First-principles data

C10H20MgO12 (P-1), at 1.5 GPa by rVV10 → calculated band gap Eg 2.95 eV
Cu₇PtIn (Imm2) by BLYP → calculated band gap Eg 0.00 eV
Pb₃ZnS₄ (Pmm2) by DFT-PBEsol (remark: doubtful: the gap is so narrow that the bands may be inverted) → hole effective mass mh* harmonically averaged over directions 0.161 mₑ
MoSi2-type Ti2Pd (I4/mmm), +1% uniaxial strain along [001] by DFT-PBEsol → calculated band gap Eg 0.00 eV
ZnAl₂O₄ (zinc aluminate) (Cmcm) by DFT-PBEsol → D_calc 5.003 g/cm^3, nearest-neighbor distance averaged over all atoms 1.911 Å, unit cell dimension a 2.785 Å, lattice constant b 9.206 Å, c lattice constant 9.493 Å, average distance from the Zn site to its 6 nearest neighbors 2.161 Å; vs experiment: ZnAl2O4 (spinel, Fd-3m): density 4.59 g/cm³ (X-ray density)
Ca2ZrS2Se2 (I4/mmm) by PET-OMat-S (machine-learned potential) (remark: without LO-TO splitting) → highest optical phonon frequency at Γ 385 cm^-1
stannite Cu2ZnGeSe4 (I-42m), +0.75% biaxial strain in the (110) plane by DFT-HSE06 → cell volume per atom 22.3 Å3/atom; vs experiment: unstrained Cu2ZnGeSe4 (I-42m): volume 21.73 Å³/atom (diffraction)
double perovskite strontium nickel tungstate (I4/m), [001] axis strained uniaxially by +2% by LDA+U → net magnetic moment μ 0.20 μB/atom
full-Heusler ZrCo2Ga (Fm-3m) by DFT-r2SCAN → cell volume per atom 13.7 Å3/atom
CdMg₇S₆Se₂ (P3m1) by AK13 → effective mass of electrons 0.63 mₑ
LaSO (Cmce), -1.2% biaxial strain in the (010) plane by PBE0@PBE → calculated band gap Eg 3.38 eV; vs experiment: unstrained LaSO (Cmce): band gap 2.56 eV (powder, diffuse reflectance)
CsBaP (F4̄3m) by DFT-r2SCAN → lowest photon energy hν with α ≥ 10 μm⁻¹ 1.830 eV, R(589 nm) 30.91 %, n(589 nm) 3.209, extinction coefficient k at 589 nm 0.929